Q: What does DFT (PBE) give for TiGeSi in F222?
A: The formation energy is -0.46 eV/atom.

Q: What does rev-vdW-DF2 give for a two-dimensional (2D) nanosheet of tungsten disulphide (bilayer, parallel stacking, S over S)?
A: The binding energy of the two layers is 0.263 J/m².

Task: estimate the PBE+D3(BJ) result for a sheet of BiSbSeTe2 (two layers, turned 180°, Te over Se) (remark: doubtful).
Answer: ionization potential 4.82 eV

Task: estimate the DFT (PBE) result for SnNi3 in Pmmn.
Answer: density of states within about 0.4 eV of the Fermi level 0.782 states/eV per atom

Q: What does PET-OMat-S (machine-learned potential) give for In2GaAsPSb in Pm (1:1 superlattice)?
A: The bulk modulus is 47 GPa.

Q: What does HSE06+D3(BJ) give for LaCeBr6 in P-6?
A: The largest spin moment on one atom is 0.984 μB.

Q: What does DFT (PBE) give for MoWGe2Si2 in Amm2 (1:1 superlattice) (remark: doubtful: it includes the strain energy of another functional's geometry)?
A: The formation energy is -0.17 eV/atom.

Task: estimate the DFT (PBEsol) result for ZrTiTa2W2 in Pmna (2:2 superlattice).
Answer: calculated band gap 0.00 eV

Q: What does DFT (PBEsol) give for HfTaZr2Nb2N6 in P3m1 (1:1 superlattice)?
A: The density of states within about 0.4 eV of the Fermi level is 0.378 states/eV per atom.

Q: What does HSE06@PBE give for a two-dimensional (2D) nanosheet of InGaSSe (parallel bilayer, Se-on-S stacking)?
A: The calculated smallest direct gap is 1.961 eV.

Q: What does PBE+D3(BJ) give for WMoSeSTe2 in P3m1 (2:2 superlattice)?
A: The volume is 21.1 Å³/atom.

Q: What does DFT (PBEsol) give for A-type Y2O3 in P-3m1?
A: The mean electronic relative permittivity is 4.503, the long-wavelength refractive index (mean over directions) is 2.122 and the birefringence (extraordinary less ordinary index) is -0.042.
Experimentally, Y2O3 (Ia-3) has an electronic permittivity of 3.64 and a refractive index of 1.92 (average index).

Task: estimate the MACE-MPA-0+D3(BJ) (machine-learned potential) result for Ruddlesden–Popper Li2SrTa2O7 in I4/mmm.
Answer: formation energy -3.01 eV/atom

Q: What does DFT (PBEsol) give for HfTiZr2N4 in Pmm2 (2 + 2 superlattice)?
A: The calculated band gap is 0.00 eV.

Task: estimate the PET-MAD-S 1.6 (machine-learned potential) result for Ge4S2TeSe in Pm (1:1 superlattice) (remark: doubtful: it relaxed to a cell whose proportions differ from the given one's by over 8%).
Answer: shear modulus (Hill average) 17.87 GPa, Young's modulus (Hill average) 43.59 GPa, Poisson's ratio (Hill average) 0.220, longitudinal speed of sound in a polycrystal 3.195 km/s, transverse speed of sound in a polycrystal 1.915 km/s and elastic Debye temperature 219.0 K

Task: estimate the DFT (PBE) result for Ga2AlBP4 in Pm.
Answer: mean distance from Ga to its 4 nearest neighbours 2.364 Å

Q: What does DFT-LDA give for MgZnSe2 in Pmc21 (1:1 superlattice)?
A: The formation energy is -0.93 eV/atom.

Task: estimate the HSE06@PBE result for a sheet of WSeTe (remark: doubtful).
Answer: ionization potential 5.44 eV

Q: What does r2SCAN meta-GGA give for In2SbBi in R3m?
A: The calculated band gap is 0.00 eV.

Q: What does DFT (PBEsol) give for SrPbBiTaO6 in Amm2 (2:2 superlattice)?
A: The hole mass (harmonic mean over directions) is 0.623 m_e.

Q: What does HSE03 give for a sheet of MoS2 (two layers, turned 180°, S over Mo)?
A: The calculated band gap is 1.64 eV.

Q: What does DFT (PBE) give for Ta2CuAgS4 in P3m1 (2:2 superlattice)?
A: The density is 7.886 g/cm³, the mean distance to the nearest neighbour is 2.394 Å, the lattice constant a is 3.364 Å, the lattice constant c is 28.43 Å, the mean distance from Cu to its 4 nearest neighbours is 2.314 Å and the mean distance from Ag to its 4 nearest neighbours is 2.685 Å.

Task: estimate the DFT (PBE) result for a two-dimensional (2D) nanosheet of germanium carbide (remark: doubtful: it includes the strain energy of another functional's geometry).
Answer: formation energy 0.83 eV/atom

Task: estimate the PET-OMAD-S (machine-learned potential) result for Mg2Pt2TlHgSi2 in P3m1 (2:2 superlattice).
Answer: formation energy -0.38 eV/atom

Task: estimate the r2SCAN meta-GGA result for a two-dimensional (2D) nanosheet of indium(II) sulfide (remark: doubtful: it includes the strain energy of another functional's geometry).
Answer: formation energy -0.70 eV/atom

Task: estimate the PET-OMAD-S (machine-learned potential) result for PtPdSiGe in Pmc21 (1:1 superlattice).
Answer: volume 15.3 Å³/atom

Q: What does r2SCAN meta-GGA give for rocksalt caesium bromide?
A: The formation energy is -2.12 eV/atom.
As measured, CsBr (Pm-3m) has a formation enthalpy of -405.8 kJ/mol, or -2.103 eV/atom (298.15 K, evaluated thermochemical data).

Q: What does DFT (PBEsol) give for MnP-type PdGe in Pnma?
A: The density of states within about 0.4 eV of the Fermi level is 0.269 states/eV per atom.

Q: What does PET-OMat-S (machine-learned potential) give for Ni6FePt in Fm-3m (1:1 superlattice)?
A: The shear modulus (Hill average) is 93.32 GPa and the Young's modulus (Hill average) is 239.6 GPa.

Q: What does DFT (PBEsol) give for HfWC in P3m1?
A: The lattice constant a is 3.093 Å, the lattice constant c is 4.988 Å, the density is 15.04 g/cm³, the mean distance to the nearest neighbour is 2.172 Å and the mean distance from Hf to its 3 nearest neighbours is 2.235 Å.

Task: estimate the DFT (PBEsol) result for Li2CuHgSb2 in P3m1 (2:2 superlattice).
Answer: volume 20.3 Å³/atom

Q: What does DFT-LDA give for Zn2SSe in P3m1?
A: The volume is 19.9 Å³/atom.